O2 Zr1 (Fm-3m), at 16 GPa by PET-OMat-S (machine-learned potential) → V/N 10.5 Å3/atom [observed: O2 Zr1 (Fm-3m) at ambient pressure: volume = 11.34 Å³/atom (diffraction)]
ordered Ge0.5Si0.5O2 (P6_3mc) by r2SCAN → theoretical density 2.438 g/cm3, nearest-neighbor distance averaged over all atoms 1.621 Å, a-axis lattice constant 5.415 Å, c-axis length 8.835 Å, avg. NN distance at the Ge site (4 neighbors) 1.712 Å
Al1 B2 N2 P1 (Cm), -0.5% axial strain in the [001] direction by PBE+D3(BJ) → a-axis lattice constant 10.82 Å, b lattice parameter 2.903 Å, c-axis length 4.824 Å, theoretical density 2.380 g/cm3, nearest-neighbor distance averaged over all atoms 1.591 Å, shortest Al–neighbor distance in the first coordination shell 1.792 Å
Cu2WS4 (P-42m), -1.5% biaxial strain in the (001) plane by PBE+D3(BJ) → static dielectric constant 6.9
Ga2SeS (P-6m2) by PET-OMat-S+D3(BJ) (machine-learned potential) → V/N 23.0 Å3/atom
Cl6 Cs2 Li1 Lu1 (R-3m), +1.2% axial strain in the [11-20] direction by LDA → effective mass of electrons 1.16 m₀
Ca2 I1 P1 (R-3m) by PBE+D3 → effective mass of electrons 0.45 m₀
Al1 Ga2 N3 (Cc), -1% equibiaxial strain in (001) by PBE0@PBE → calculated Eg^dir 4.341 eV [observed: Al1 Ga2 N3 (alloy, P63mc): band gap = 4.09 eV (film, photoluminescence peak)]